Simulation summary

formula  space group  system  functional  remark  result  measured
In₂GaAlSb₄  I4̄  -  GGA-PBEsol  -  VRH shear modulus G 25.11 GPa; Young's modulus (Voigt–Reuss–Hill average) 64.06 GPa; elastic stiffness coefficient c11 70.68 GPa; elastic stiffness coefficient c12 36.11 GPa; elastic stiffness coefficient c13 36.10 GPa; elastic stiffness coefficient c33 70.19 GPa  -
ScPdSn  F4̄3m  -  GGA-PBEsol  -  compression modulus 105 GPa  -
Ta₃Ru  Fm3̄m  -  HISS  -  calculated band gap 0.00 eV  -
ZrAuPb  P6̄m2  -  r²SCAN  -  crystallographic density Dx 12.52 g cm⁻³; mean nearest-neighbour (NN) spacing 2.888 Å; unit-cell parameter a 4.753 Å; c-axis lattice parameter 6.718 Å; ⟨dNN⟩ (Pb site, 3-fold coordination) 2.769 Å  -
CaLaSbTe  R3m  -  GGA-PBEsol  -  average volume per atom 32.8 Å³ per atom  -
NaS  Cmce  -  DFT-LDA  -  average volume per atom 20.3 Å³ per atom  NaS (R-3m): volume = 26.23 Å³/atom (diffraction)
SrTe  P63/mmc  -  TASK  -  calculated minimum vertical band gap 3.486 eV  SrTe (Fm-3m): smallest direct gap = 3.6 eV (optical spectroscopy)
KZn₂BO₃Br₂  R32  -  r²SCAN  -  formation energy from the elements -1.96 eV atom⁻¹  -
BaIn2Ga2  I4/mmm  +3.6% biaxial strain in the (110) plane, other dimensions held  r²SCAN  -  D(E) averaged from about 0.2 eV below to about 0.2 eV above EF 0.264 states/eV per atom; strain-induced change in total energy 21.24 meV/atom; half-trace of the in-plane stress tensor (compression negative) 3.288 GPa  -
MgZn₂SeTe₂  P3m1  -  HSE03  -  calculated band gap 1.51 eV  -
Ti₂SiC MAX phase  -  -  r²SCAN  -  bulk resistivity at room temperature 17.6 μΩ-cm  -
InGa₂AlAs₄  I4̄  -  PET-OMAD-S (machine-learned potential)  -  VRH shear modulus G 32.02 GPa; Young's modulus (Voigt–Reuss–Hill average) 81.81 GPa; elastic stiffness coefficient c11 89.69 GPa; elastic stiffness coefficient c12 47.78 GPa; elastic stiffness coefficient c13 47.20 GPa; elastic stiffness coefficient c33 87.89 GPa  -
Co₂PtNiAlSi  I2₁2₁2₁  -  SG4  -  average volume per atom 13.2 Å³ per atom  -
Ta₃ZrC₄  P6̄m2  -  PET-MAD-S 1.6 (machine-learned potential)  -  compression modulus 237 GPa  -
Ti2Sn3S7Se3  P3m1  +1.5% uniaxial strain along [11-20]  HSE06+D3(BJ)  -  average volume per atom 21.4 Å³ per atom  -
ZnTe (zinc telluride)  P6₄22  uniaxial strain ε = -1.6% along [11̄00]  GGA-PBEsol  -  average volume per atom 24.9 Å³ per atom  unstrained ZnTe (F-43m): volume = 28.08 Å³/atom (diffraction)
ZrMoS₄  Pmmn  uniaxial strain ε = +2.4% along [100]  rVV10  -  average volume per atom 20.6 Å³ per atom  -
AgCd2InS4  I-42m  -  GGA-PBEsol  -  calculated minimum vertical band gap 0.575 eV  -
Rb₂AuCuSe₂  C2/m  uniaxial strain ε = -2% along [001]  HSE  -  calculated minimum vertical band gap 2.329 eV  -
BaScF5  P4/mmm  -  r²SCAN  doubtful  hole effective mass mh* harmonically averaged over directions 2.075 mₑ  -
In₂SnS₅  P1  -  PET-MAD-S 1.6 (machine-learned potential)  without LO-TO splitting  highest optical phonon frequency at Γ 378 cm^-1  -
Ag₂CuAsS₄  I4̄  -  rSCAN  doubtful: it includes the strain energy of another functional's geometry  formation energy from the elements -0.20 eV atom⁻¹  -
Rh5Cd  P4/mmm  -1.2% uniaxial strain along [110]  r²SCAN  -  unit-cell parameter a 2.725 Å; c-axis lattice parameter 11.70 Å; crystallographic density Dx 11.98 g cm⁻³; mean nearest-neighbour (NN) spacing 2.661 Å; d_min(Rh–first shell) 2.638 Å; largest Rh–ligand distance in the first coordination shell 2.889 Å  -
GaNbO₄ (gallium orthoniobate)  I4̄  in the GaVO₄ lattice  HSE06+BSE  -  Eb^exc of the direct-exciton ground state 2.249 eV; energy of the first bright exciton 4.642 eV; index of refraction n at a wavelength of 589 nm accounting for electron-hole attraction 1.748  -